Computed values

According to HSE06+D3(BJ), C16H22O8 [P-1] (external pressure of 3 GPa) (remark: without LO-TO splitting) has a highest optical phonon frequency at Γ of 3209 cm-1.

According to PBEsol+U, CsCrSb2S7 [C2] (120° spin spiral) has a net magnetic moment μ of 0.00 μB/atom.

According to r2SCAN+rVV10, β-SnSe (ε_[001] = +1%, uniaxial) has a m_e* of 0.19 m₀.

According to PBEsol, AlGa3O6 [R3] (+3% biaxial strain in the (0001) plane, other dimensions held) has a m_h* (harmonic average over directions) of 1.613 m₀, a strain energy of 27.48 meV atom⁻¹ and an average in-plane normal stress (+ tensile, − compressive) of 15.04 GPa.

At the r2SCAN level, TaPt2Pd [Pmmn] ((001) plane strained biaxially by -0.8%) shows an electronic DOS in a window of about ±0.2 eV centered on the Fermi energy of 0.393 states/eV per atom, a strain energy of 2.853 meV atom⁻¹ and an average in-plane normal stress (+ tensile, − compressive) of -3.739 GPa.

According to MACE-MPA-0 (machine-learned potential), Sc4Mn2Fe2Si3Ge [Pm] (remark: doubtful: it relaxed to a cell whose proportions differ from the given one's by over 8%) has an average volume per atom of 15.5 Å³ per atom.

At the AM05 level, MnFe2PtPd2 [P2/m] (remark: not the ground state; doubtful: it includes the strain energy of another functional's geometry) shows a heat of formation of -0.08 eV/atom.

At the PBEsol level, MnCu2SO6 [R3] (remark: doubtful) shows a calculated density of 5.424 g/cm^3, a mean distance to the closest neighbouring atom of 1.793 angstrom, an a-axis length of 4.970 angstrom, a c-axis length of 13.31 angstrom and an average distance from the S site to its 6 nearest neighbors of 1.706 angstrom.

At the SevenNet-l3i5 (machine-learned potential) level, Cd7MgS7Se [R3m] shows a B_0 of 52 GPa.

At the PBEsol+DMFT level, Mo3VS8 [P-6m2] (external pressure of 3 GPa) shows a largest persistent d-electron local moment in the paramagnet of 0.446 Bohr magnetons, a max. d-shell μ_inst of 1.808 Bohr magnetons and a quasiparticle mass enhancement 1/Z of 1.401.

At the B3LYP level, CdHgZn4O6 [P3m1] shows a theoretical direct band gap of 0.940 eV.

According to HSE06, RbCdCl2Br [P4/mmm] (+2% uniaxial deformation along [001], cell otherwise fixed) has a mean distance to the closest neighbouring atom of 2.880 angstrom, a shortest bond length from Cd to its first coordination sphere of 2.622 angstrom and a maximum first-shell bond length around cadmium of 2.828 angstrom.

At the PET-OMAD-S+D3(BJ) (machine-learned potential) level, C17H22B10 [P-1] (at 1 GPa) shows an average volume per atom of 8.1 Å³ per atom. Experiment gives C17H22B10 (P-1) at ambient pressure a volume of 9.63 Å³/atom (293 K, diffraction).

According to HSE06, Mg2HgZn2Se5 [I-4m2] has a theoretical bandgap of 1.90 eV.

According to EAM (force field), Co4FePtNi12 [P-1] (ε_[100] = -2%, uniaxial) has a strain energy of 2.802 meV atom⁻¹ and an axial stress under uniaxial loading (tensile positive) of -3.987 GPa.

At the PBEsol level, CoNi5Si6 [Pmm2] shows an a-axis length of 2.953 angstrom, a b lattice parameter of 3.257 angstrom, a c-axis length of 14.02 angstrom, a calculated density of 6.417 g/cm^3 and a mean distance to the closest neighbouring atom of 2.315 angstrom.

According to r2SCAN, Ca3Al3Ge2NbO14 [P321] has a theoretical direct band gap of 4.408 eV.

At the HSE06 level, Gd2MoO6 [I-42m] (external pressure of 8 GPa) shows a net magnetic moment μ of 1.56 μB/atom.

At the MACE-MPA-0 (machine-learned potential) level, CuPTe3 [P42/mnm] shows a lowest zone-centre optic mode frequency (negative when imaginary) of 18.00 cm-1.

According to r2SCAN+D4, C10H8N2S2 [P21/c] (external pressure of 1.5 GPa) has an average volume per atom of 9.7 Å³ per atom. As measured, C10H8N2S2 (P21/c) at ambient pressure has a volume of 10.94 Å³/atom (153 K, diffraction).

According to PBEsol+DMFT, PdSi [Pm-3m] has a largest persistent d-electron local moment in the paramagnet of 0.000 Bohr magnetons, a max. d-shell μ_inst of 0.748 Bohr magnetons and a quasiparticle mass enhancement 1/Z of 1.010.

According to HSEsol, ordered Ta0.5Nb0.5Pd3 [P-6m2] has a theoretical bandgap of 0.00 eV.

According to r2SCAN+D3(BJ), Y2ScIrAl3Sn2 [Amm2] has an electronic DOS in a window of about ±0.2 eV centered on the Fermi energy of 0.257 states/eV per atom.

According to PBEsol, CoGe2 [Cmce] (ε_[100] = -2%, uniaxial) has an electronic DOS in a window of about ±0.4 eV centered on the Fermi energy of 0.436 states/eV per atom, a strain energy of 3.540 meV atom⁻¹ and an axial stress under uniaxial loading (tensile positive) of -3.942 GPa.